cubic Laves phase TiBe2: theory against experiment

Band gap: lab: 0 eV (a metal, no gap) | calculated: r²SCAN 0.00 eV; PBE 0.00 eV; PBEsol 0.00 eV
Density: lab: 3.23 g/cm³; 3.21 g/cm³ (powder, pycnometry); 3.262 g/cm³ (X-ray density) | calculated: PBEsol 3.37 g/cm³; PBE 3.3 g/cm³; r²SCAN 3.29 g/cm³